Sr3MnN3 in P63/m / r2SCAN / magnetic moment 0.20 μB per atom
VNb in Pmm2 / PBEsol / density 7.805 g/cm³ / mean distance to the nearest neighbour 2.659 Å / lattice constant a 4.351 Å / lattice constant b 4.477 Å / lattice constant c 6.285 Å / mean distance from the V site to its 8 nearest neighbours 2.697 Å
ScP in P-6m2 / RPA@r²SCAN / formation energy -1.29 eV per atom; vs experiment: ScP (Fm-3m): formation enthalpy -343 kJ/mol (298 K, Knudsen effusion at 1767-2209 K)
Ca2IrInO6 in C2/m / r2SCAN / density of states within about 0.2 eV of the Fermi level 0.415 states/eV per atom / largest spin moment on one atom 1.166 μB
RuCo3NiAg3 in P1, P1 order with 47% unlike pairs / PBEsol / volume 13.2 Å³ per atom
ScHI2 in R3m / HSE06+BSE / binding energy of the lowest direct exciton 0.421 eV / energy of the lowest bright exciton 2.873 eV / refractive index at 589 nm with excitons 2.924
Bi2InGaC2O2 in P3m1, in the Y2InGaC2O2 lattice / SevenNet-0+D3(BJ) (machine-learned potential) / bulk modulus 197 GPa
BaRu3Ni2 in P6/mmm / PET-OMat-S (machine-learned potential) / shear modulus (Hill average) 37.11 GPa / Young's modulus (Hill average) 101.9 GPa / elastic constant C11 164.6 GPa / elastic constant C12 120.4 GPa / elastic constant C13 108.6 GPa / elastic constant C33 206.7 GPa